First-principles data

SnInAgTe4 in I-4, tetragonal was studied in evGW0@r2SCAN, where its calculated Eg^dir equals 1.476 eV. Within HSE06+D3(BJ), Pt3TaSe8 in C2/m, monoclinic is found to have a calculated energy gap of 0.00 eV. Within r²SCAN, V3NP in I4/mcm, tetragonal is found to have a N(E) within ~0.2 eV of EF of 0.819 states/eV per atom. Within SevenNet-l3i5 (machine-learned potential), Hf3PO in Cmcm, orthorhombic is found to have a cell volume per atom of 15.8 Å^3/atom. Within SevenNet-0 (machine-learned potential), ThTeF2 in Pmmn, orthorhombic is found to have a heat of formation of -2.90 eV per atom. Ga8Te5Se3 in Pm (Pm order with 47% unlike pairs) was studied in HSE06+D3, where its average nearest-neighbor distance equals 2.508 angstrom, its a equals 6.834 angstrom, its unit cell dimension b equals 3.957 angstrom and its lattice parameter β (conventional cell) equals 90.69 °. CH4N2S in P21/c, monoclinic (at a pressure of 4 GPa) was studied in r2SCAN+D4, where its CBM effective mass equals 1.32 m_0. Within PBEsol, AlIn3ScN5 in Imm2, orthorhombic (+3% (001) biaxial strain) is found to have a cell volume per atom of 14.3 Å^3/atom. Zr3Ba4O10 in I4/mmm, tetragonal was studied in MACE-MPA-0 (machine-learned potential), where its cell volume per atom equals 16.3 Å^3/atom. Within r²SCAN, Zr3HfGeO10 in R3m, rhombohedral is found to have a heat of formation of -3.22 eV per atom. Ga2In4Te3Se3 in P3m1, trigonal was studied in HSE06+D3, where its cell volume per atom equals 31.4 Å^3/atom. Co2UGe2 in I4/mmm, tetragonal was studied in WC (remark: doubtful: the cells may be in different spin or electronic states, so their differences needn't come from the stated change), where its total magnetic moment per atom equals 0.00 Bohr magnetons per atom. Within PBEsol, MnFe2SiGe in Pmm2 is found to have a N(E) within ~0.4 eV of EF of 0.937 states/eV per atom, a spin polarization near the Fermi level of -23.94 %, a largest on-site spin moment of 2.404 μ_B and a ΔE vs. P2/m order of 0.829 meV per atom. SnSe2 in R-3m, rhombohedral (+1% axial strain in the [11-20] direction) was studied in vdW-DF-cx, where its cell volume per atom equals 27.5 Å^3/atom. In the lab, unstrained SnSe2 (P-3m1) shows a volume of 25.73 Å³/atom (diffraction). Nb2WTiO8 in Cmmm was studied in r²SCAN, where its Debye characteristic temperature from elastic data equals 603.9 K. Within r²SCAN, Al3Ti2Hf2 in P6/mmm, hexagonal (-1.5% axial strain in the [1-100] direction) is found to have a mean transverse normal strain of 0.287 %.